Calculated properties

Q: What does PBEsol give for oxygen replacing fluorine (O_F) in rhombohedral SrMoF6 (strontium molybdenum fluoride) [R-3] (4.17% O)?
A: The unit-cell edge length a is 6.143 Å, the unit-cell edge length c is 15.04 Å, the d_avg (doped site to nearest atom) is 1.698 Å and the ΔV_atom/V_atom is -0.224 %.

Q: What does r2SCAN give for nickel replacing iron (Ni_Fe) in hexagonal Fe3Al2Ge (iron aluminum germanide) [P63/mmc] (1 in 18)?
A: The unit-cell edge length a is 4.869 Å, the unit-cell edge length c is 7.549 Å, the average distance from the dopant site to its 12 nearest neighbors is 2.610 Å and the ΔV_atom/V_atom is -0.269 %.

Q: What does r2SCAN give for silver replacing cadmium (Ag_Cd) in tetragonal Cd1 Ge2 Mg1 P4 [I-4] (1 in 5)?
A: The unit-cell edge length a is 5.769 Å, the unit-cell edge length c is 10.62 Å, the average distance from the dopant site to its 4 nearest neighbors is 2.493 Å and the ΔV_atom/V_atom is -0.635 %.

Q: What does r2SCAN give for L10 AuCu?
A: The unit-cell edge length a is 2.872 Å and the unit-cell edge length c is 3.529 Å.
Measurements on AuCu (P4/mmm) find a = 2.8, c = 3.67 Å (diffraction).

Q: What does r2SCAN give for Li substituting for Fe in L10 NiFe [P4/mmm] (1 in 16)?
A: The unit-cell edge length a is 2.526 Å, the unit-cell edge length c is 3.495 Å, the average distance from the dopant site to its 12 nearest neighbors is 2.505 Å and the ΔV_atom/V_atom is -0.129 %.

Task: estimate the r2SCAN result for tetragonal PtPdAgAl intermetallic [P4mm].
Answer: unit-cell edge length a 2.900 Å and unit-cell edge length c 7.192 Å

Task: estimate the PBEsol result for SmCoGa5 [P4/mmm] (remark: not the ground state).
Answer: unit-cell edge length a 4.191 Å and unit-cell edge length c 6.776 Å
In the lab, it shows a = 4.242, c = 6.856 Å (X-ray powder diffraction).

Q: What does r2SCAN give for tetragonal TiNbMo6 intermetallic [P4/mmm]?
A: The unit-cell edge length a is 4.477 Å and the unit-cell edge length c is 6.320 Å.

Q: What does r2SCAN give for sodium replacing potassium (Na_K) (site 1 of 2) in rhombohedral K3LaBr6 (potassium lanthanum bromide) [R-3] (1 in 12)?
A: The unit-cell edge length a is 8.229 Å, the unit-cell edge length c is 20.43 Å, the average distance from the dopant site to its 6 nearest neighbors is 3.079 Å and the ΔV_atom/V_atom is -2.408 %.

Q: What does r2SCAN give for triclinic Cs3MnO3 (cesium manganese oxide) [P1]?
A: The unit-cell edge length a is 6.957 Å, the length of lattice vector b is 7.364 Å and the unit-cell edge length c is 7.392 Å.

Task: estimate the r2SCAN result for beryllium replacing indium (Be_In) in CuAl2-type AgIn2 (1 in 16) (remark: doubtful: the k-mesh, or the interpolation on it, may be too coarse).
Answer: unit-cell edge length a 6.821 Å and unit-cell edge length c 5.693 Å

Task: estimate the r2SCAN result for P substituting for As (next to 4 In) in In4Ga3As3Sb4 [P1] (1 in 6).
Answer: unit-cell edge length a 4.362 Å, length of lattice vector b 9.763 Å, unit-cell edge length c 10.66 Å, average distance from the dopant site to its 4 nearest neighbors 2.583 Å and ΔV_atom/V_atom -0.750 %

Q: What does r2SCAN give for gold replacing niobium (Au_Nb) in layered LiNbO2 (1 in 8)?
A: The unit-cell edge length a is 2.936 Å, the unit-cell edge length c is 10.42 Å, the average distance from the dopant site to its 6 nearest neighbors is 2.340 Å and the ΔV_atom/V_atom is 2.422 %.

Task: estimate the PBEsol result for tetragonal UMn4P2 (uranium manganese phosphide) [P42/mnm].
Answer: unit-cell edge length a 6.964 Å and unit-cell edge length c 3.575 Å

Task: estimate the r2SCAN result for orthorhombic Mg3ZnO4 (magnesium zinc oxide) [Imm2].
Answer: unit-cell edge length a 3.478 Å, length of lattice vector b 8.473 Å and unit-cell edge length c 6.009 Å

Q: What does r2SCAN give for cadmium replacing indium (Cd_In) in tetragonal Yb2InGe2 (ytterbium indium germanide) [P4/mbm] (1 in 6)?
A: The unit-cell edge length a is 7.276 Å, the unit-cell edge length c is 4.269 Å, the average distance from the dopant site to its 4 nearest neighbors is 2.867 Å and the ΔV_atom/V_atom is -0.092 %.

Task: estimate the r2SCAN result for cassiterite (SnO2).
Answer: unit-cell edge length a 4.766 Å and unit-cell edge length c 3.208 Å
Experiment gives it a = 4.74, c = 3.187 Å (powder, room-temperature XRD).

Q: What does r2SCAN give for sodium replacing calcium (Na_Ca) in hexagonal Ba3Sr3Ca intermetallic [P63/m] (25% Na)?
A: The unit-cell edge length a is 11.53 Å, the unit-cell edge length c is 7.103 Å, the average distance from the dopant site to its 12 nearest neighbors is 4.312 Å and the ΔV_atom/V_atom is 0.161 %.

Q: What does r2SCAN give for niobium replacing selenium (Nb_Se) in monoclinic Li4 O5 Se1 [C2/c] (1 in 4)?
A: The unit-cell edge length a is 8.762 Å, the length of lattice vector b is 5.772 Å, the unit-cell edge length c is 7.845 Å, the average distance from the dopant site to its 5 nearest neighbors is 1.924 Å and the ΔV_atom/V_atom is 2.622 %.

Task: estimate the r2SCAN result for calcium replacing potassium (Ca_K) (site 1 of 2) in rhombohedral K2BaSnI6 (potassium barium tin iodide) [R3] (1 in 6).
Answer: unit-cell edge length a 8.657 Å, unit-cell edge length c 22.50 Å, average distance from the dopant site to its 6 nearest neighbors 3.183 Å and ΔV_atom/V_atom -0.952 %

Q: What does r2SCAN+rVV10 give for Ni substituting for Cr in CrGaSe3 [Cc] (1 in 6)?
A: The unit-cell edge length a is 3.776 Å, the length of lattice vector b is 19.05 Å, the unit-cell edge length c is 6.145 Å, the average distance from the dopant site to its 6 nearest neighbors is 2.512 Å and the ΔV_atom/V_atom is -1.190 %.

Q: What does HSE06 give for orthorhombic TlCdBr3 (thallium cadmium bromide) [Pnma]?
A: The unit-cell edge length a is 9.688 Å, the length of lattice vector b is 4.187 Å, the unit-cell edge length c is 15.62 Å, the mass density is 5.832 g/cc, the average nearest-neighbor distance is 2.863 Å and the closest atom–atom distance is 2.688 Å.
In the lab, TlCdBr3 (Pnma) shows a = 9.379, b = 4.13, c = 15.419 Å (diffraction, on the paper's own axes).

Q: What does PBEsol give for SnGaF5 [C2/c]?
A: The unit-cell edge length a is 8.404 Å, the length of lattice vector b is 6.906 Å and the unit-cell edge length c is 7.564 Å.

Task: estimate the r2SCAN result for W2MoCo3 [Pmm2].
Answer: unit-cell edge length a 2.671 Å, length of lattice vector b 3.537 Å and unit-cell edge length c 8.238 Å

Q: What does r2SCAN give for Nb3WV2C6 [Pm]?
A: The unit-cell edge length a is 5.362 Å, the length of lattice vector b is 3.086 Å and the unit-cell edge length c is 7.510 Å.

Q: What does r2SCAN+rVV10 give for trigonal Mo2 S5 Te3 W2 [P3m1]?
A: The unit-cell edge length a is 3.300 Å and the unit-cell edge length c is 26.13 Å.

Task: estimate the r2SCAN+rVV10 result for phosphorus replacing selenium (P_Se) (site 4 of 4) in orthorhombic Ta3MnSe8 (tantalum manganese selenide) [Imm2] (1 in 16) (remark: not the ground state).
Answer: unit-cell edge length a 3.488 Å, length of lattice vector b 25.23 Å, unit-cell edge length c 5.984 Å, average distance from the dopant site to its 3 nearest neighbors 2.387 Å and ΔV_atom/V_atom 0.662 %

Task: estimate the r2SCAN result for Ge substituting for Sn (site 1 of 7) in Co2Sn13 [P-1] (1 in 26).
Answer: unit-cell edge length a 6.841 Å, length of lattice vector b 6.914 Å, unit-cell edge length c 8.764 Å, average distance from the dopant site to its 2 nearest neighbors 2.199 Å and ΔV_atom/V_atom -0.944 %

Task: estimate the r2SCAN result for tetragonal TaP (tantalum phosphide) [I41md].
Answer: unit-cell edge length a 3.322 Å, unit-cell edge length c 11.41 Å, mass density 11.18 g/cc, average nearest-neighbor distance 2.525 Å and closest atom–atom distance 2.525 Å
In the lab, it shows a = 3.318, c = 11.347 Å (body-centered tetragonal) and a density of 11.15 g/cm³ (tetragonal, theoretical density).

Q: What does r2SCAN give for monoclinic Al1 Au1 Cu1 In1 Te4 [C2]?
A: The unit-cell edge length a is 8.805 Å, the length of lattice vector b is 12.46 Å, the unit-cell edge length c is 6.226 Å, the mass density is 6.274 g/cc, the average nearest-neighbor distance is 2.648 Å and the avg. distance from In to its 4 NNs is 2.814 Å.

Task: estimate the PBEsol result for ruthenium replacing iron (Ru_Fe) (site 1 of 4) in tetragonal Fe9CoPt2 intermetallic [P4/mmm] (1 in 18).
Answer: unit-cell edge length a 3.977 Å, unit-cell edge length c 9.224 Å, average distance from the dopant site to its 14 nearest neighbors 2.683 Å and ΔV_atom/V_atom 0.964 %

Task: estimate the r2SCAN result for indium replacing lead (In_Pb) (6-fold site) in rhodplumsite (Rh3Pb2S2) (1 in 8).
Answer: unit-cell edge length a 5.732 Å, unit-cell edge length c 13.92 Å, average distance from the dopant site to its 6 nearest neighbors 2.810 Å and ΔV_atom/V_atom -0.771 %